DFT-r2SCAN predicts that double perovskite Cs2NaFeCl6 (Fm-3m) has a formation energy of -1.84 eV/atom.
PBE0 predicts that α-Fe2O3 (R-3c) has a formation energy of -1.77 eV/atom. In the lab, Fe2O3 (R-3c) shows a formation enthalpy of -824.2 kJ/mol, or -1.708 eV/atom (haematite, 298.15 K).
vdW-DF2 predicts that PdPb2 (I4/mcm) has a formation energy of -0.16 eV/atom.
r2SCAN+rVV10, corrected for spin-orbit coupling predicts that IrSb3 (Im-3) has a formation energy of -0.38 eV/atom. In the lab, it shows a formation enthalpy of -182 kJ/mol (powder, high-temperature direct synthesis calorimetry).
vdW-DF2 gives inyoite (CaB3O3(OH)5·4H2O) a formation energy of -1.59 eV/atom.
vdW-DF-cx predicts that Be2SiO4 (R-3) has a formation energy of -2.87 eV/atom. As measured, it has a formation enthalpy of -2117 kJ/mol (298 K).
optB88-vdW predicts that TlTaS3 (Pnma) has a formation energy of -0.91 eV/atom.
AM05 predicts that CuP2 (P21/c) has a formation energy of -0.15 eV/atom. Measurements on it find a formation enthalpy of -29 kcal/mol, or -0.419 eV/atom (298 K).
MACE-MPA-0 (a learned potential that was trained on PBE), at its own relaxed structure and not DFT's predicts that B2 NiAl (Pm-3m) has a formation energy of -0.66 eV/atom. Measurements on it find a formation enthalpy of -118.4 kJ/mol.
r2SCAN+rVV10 gives srebrodolskite (Ca2Fe2O5) a formation energy of -2.47 eV/atom. Experimentally, Ca2Fe2O5 (Pnma) has a formation enthalpy of -2124.2 kJ/mol, or -2.4462 eV/atom (298 K).
MS2 predicts that Na2CdGe2Se6 (Cc) has a formation energy of -0.65 eV/atom.
r2SCAN+D4 predicts that n = 2 Ruddlesden–Popper Sr3Ti2O7 has a formation energy of -3.44 eV/atom.
revPBE+D3 gives CsGeI3 (R3m) a formation energy of -0.85 eV/atom.
rev-vdW-DF2 predicts that LaCuOS (P4/nmm) has a formation energy of -2.17 eV/atom.
revPBE predicts that BaNd2Ti3O10 (P21/m) has a formation energy of -3.06 eV/atom.
PBE+D3 predicts that LuFe2O4 (R-3m) (remark: D3 may have made this false) has a formation energy of -2.01 eV/atom.